Compound & Symmetry & Case & Functional & Remark & Formation energy per atom [eV per atom] & lab value \\
\hline
Mo1 O9 Re2 & P-3m1 & - & DFT (PBEsol) & - & -1.78 & - \\
Bi1 Ge1 Sb1 Se4 & R3m & isolated sheet, 1 monolayer & rev-vdW-DF2 & - & -0.24 & - \\
Ge1 Hf1 O8 Si1 Zr1 & I-4 & - & DFT (PBEsol) & doubtful: it includes the strain energy of another functional's geometry & -2.90 & - \\
Ir1 Nb1 Si1 & Pnma & - & DFT (PBEsol) & - & -0.90 & - \\
ZnCdSeS & Pm & - & revPBE+D3 & doubtful: it includes the strain energy of another functional's geometry & -0.69 & - \\
epsilon-Cu₃Sn & Pmmn & - & DFT-LDA & - & -0.01 & formation enthalpy = -32.8 kJ/mol, or -0.085 eV/atom (orthorhombic Cu3Ti type) \\
MoWSi4 & Cmmm & - & DFT (PBEsol) & - & -0.53 & - \\
Lu1 O3 Y1 & C2/m & - & MACE-MPA-0 (machine-learned potential) & - & -3.70 & - \\
N1 Zr1 & P6₃/mmc & - & DFT (PBE) & - & -1.41 & N1 Zr1 (Fm-3m): formation enthalpy = -87 kcal/mol, or -1.89 eV/atom (298 K) \\
Ba1 O6 Sc2 Zr1 & Pmc2₁ & - & DFT (PBE) & doubtful: it includes the strain energy of another functional's geometry & -3.26 & - \\
Ge2 Pb1 Si1 & P3m1 & - & r2SCAN meta-GGA & doubtful: it includes the strain energy of another functional's geometry & 0.25 & - \\
RuSeTe & Pmn21 & - & DFT (PBE) & doubtful & -0.36 & - \\
O4 Si1 Zr1 & F-43m & - & DFT (PBE) & doubtful: it includes the strain energy of another functional's geometry & -2.98 & O4 Si1 Zr1 (I41/amd): formation enthalpy = -2034 kJ/mol \\
Al1 As1 Ga2 Li2 & P3m1 & - & DFT (PBEsol) & - & -0.25 & - \\
C1 Mo1 N1 Nb1 & P3m1 & - & DFT (PBE) & - & -0.45 & - \\
Nb2O5 & Pmmn & - & r²SCAN+rVV10 & - & -2.90 & Nb2O5 (phase not stated): formation enthalpy = -455.2 kcal/mol (298 K, combustion calorimetry) \\